DFT results

| Compound | Space group | System | experiment | Theory | Remark | Result |
|---|---|---|---|---|---|---|
| trigonal ScGe2InSe5 | P3m1, No. 156 | - | - | rVV10 | without LO-TO splitting | top zone-centre optical mode 257 1/cm |
| monoclinic Na2Ga2TeSe3 | C2, No. 5 | - | - | r2SCAN meta-GGA | - | enthalpy of formation -0.9 eV per atom |
| tetragonal SrCu2O2 | I41/amd, No. 141 | -0.8% [110] uniaxial strain | - | GGA-PBEsol | - | strain energy per atom 0.171 meV/atom; applied uniaxial stress (σ > 0 for tension) -0.482 GPa |
| orthorhombic TiTa3Si2 | Fmm2, No. 42 | (001)-plane biaxial strain: +1.5%, cell clamped out of plane | - | GGA-PBEsol | - | average DOS within approximately ±0.2 eV of the Fermi level 0.625 states/eV per atom; strain energy per atom 10.45 meV/atom; mean in-plane normal stress in the tension-positive convention 6.849 GPa |
| trigonal MgHgZn2Te4 | P3m1, No. 156 | -2% (0001) biaxial strain | - | r2SCAN meta-GGA | - | average volume per atom 31 Å3/atom |
| triclinic GaAsSe3Te | P1, No. 1 | - | - | GGA-PBEsol | - | length of lattice vector a 5.095 Å; lattice constant b 6.971 Å; unit cell dimension c 5.941 Å; theoretical density 4.599 g/cm^3; nearest-neighbor distance averaged over all atoms 2.430 Å; average distance d_avg from As to the 4 nearest atoms 2.638 Å |
| cubic Cs2NaZnF6 | Fm-3m, No. 225 | P = 8 GPa | - | HSEsol | - | calculated band gap Eg 0.0 eV |
| rhombohedral InGa6Sb7 | R3m, No. 160 | - | - | r2SCAN meta-GGA | - | min. optical phonon freq. at Γ (imag. as negative) 25.68 1/cm; isotropic average of the lattice thermal conductivity tensor at room temperature 16.55 W/m·K; basal-plane (⊥ c) lattice thermal conductivity at room temperature 18.33 W/m·K; κph ∥ c at room temperature 13.00 W/m·K; isotropic average of the lattice thermal conductivity tensor at room temperature in the absence of isotopic disorder 16.82 W/m·K |
| K2CdSnS4 | I-4 | at 2 GPa | K2CdSnS4 (monoclinic) at ambient pressure: band gap = 2.2 eV | HISS+SOC | - | calculated band gap Eg 3.4 eV |
| trigonal Mg2Y2LuIn | P-3m1, No. 164 | -1.5% (0001) biaxial strain | - | rev-vdW-DF2 | - | average volume per atom 25 Å3/atom |
| orthorhombic AgGaSn | Fmmm, No. 69 | - | - | HSE06 hybrid DFT | - | enthalpy of formation 0.1 eV per atom |
| orthorhombic TaMoN2 | Pmma, No. 51 | - | - | LDA (VWN) | - | average DOS within approximately ±0.2 eV of the Fermi level 0.440 states/eV per atom |
| tetragonal CdAl2GeN4 | I-42m, No. 121 | - | - | N12 | - | average volume per atom 11 Å3/atom |
| orthorhombic Mg2Cd3ZnSe6 | C222, No. 21 | - | - | PET-OMAD-S (machine-learned potential) | - | Hill-averaged shear modulus GH 15.73 GPa; E_Hill 42.75 GPa; Poisson's ratio from the Hill-averaged bulk and shear moduli 0.359; longitudinal sound speed in the polycrystalline material 3.847 km s⁻¹; polycrystalline transverse sound velocity 1.803 km s⁻¹; Debye temperature derived from elastic moduli 202.8 K |
| hexagonal BaIrTe | P-6m2, No. 187 | - | - | DFT-LDA | - | enthalpy of formation -0.5 eV per atom |
| YZrN2 | R-3m | - | - | GGA-PBEsol | - | average volume per atom 13 Å3/atom |
| K2ScSbS4 | P2/m | - | - | optB86b-vdW | - | enthalpy of formation -1.4 eV per atom |
| monoclinic KNa2N9 | C2/m, No. 12 | - | - | PET-OMat-S (machine-learned potential) | - | average volume per atom 17 Å3/atom |
| hexagonal NaLiSe2 | P-6m2, No. 187 | - | - | RPA@r2SCAN | - | enthalpy of formation -1.0 eV per atom |
| Ca2Br7Cl | P1 | - | - | GGA-PBEsol | doubtful: two programs disagree under PBEsol | me* 0.61 m_e |
| monoclinic BiSBr | P21/m, No. 11 | +1.6% (100) biaxial strain | unstrained BiSBr (Pnma): volume = 26.00 Å³/atom (diffraction) | HSE06+D3 | - | average volume per atom 31 Å3/atom |
| tetragonal SnSi2 | I41/amd, No. 141 | -1.5% (001) biaxial strain | - | GGA-PBEsol | - | average volume per atom 24 Å3/atom |
| tetragonal MgYZn2Hg | I-4m2, No. 119 | - | - | DFT-LDA | - | average volume per atom 19 Å3/atom |
| monoclinic Al5P2As3 | Cm, No. 8 | - | - | r2SCAN meta-GGA | - | calculated band gap Eg 1.8 eV |
| MgZnO2 | I41/amd | -2.25% biaxial strain in the (001) plane | Mg0.5Zn0.5O (alloy): band gap = 4.5 eV (film) | AM05 | - | calculated band gap Eg 1.8 eV |
| monoclinic Al2P2SeS5 | Cm, No. 8 | - | - | PET-OMAD-S+D3(BJ) (machine-learned potential) | - | bulk modulus K 28 GPa |
| ZnGa3N4 | P-43m | - | - | MS2 | - | average DOS within approximately ±0.4 eV of the Fermi level 0.451 states/eV per atom |
| tetragonal LiAgGa2S4 | I-42m, No. 121 | -1.2% (001) biaxial strain | - | r2SCAN meta-GGA | - | min. optical phonon freq. at Γ (imag. as negative) 59.66 1/cm |
| Ag4Ge2TeS5 | Cm | - | - | vdW-DF2 | - | enthalpy of formation -0.3 eV per atom |
| tetragonal InGa2P3 | I-4m2, No. 119 | -1.5% (001) biaxial strain | - | GGA-PBEsol | - | calculated band gap Eg 1.2 eV |
| rhombohedral Ge2Si3C2 | R3m, No. 160 | - | - | DFT-LDA | - | average DOS within approximately ±0.4 eV of the Fermi level 0.140 states/eV per atom |
| NbPt2 | Immm | +1% uniaxial strain along [010] | unstrained NbPt2 (Immm): volume = 15.60 Å³/atom (diffraction) | GGA-PBEsol | - | average volume per atom 16 Å3/atom |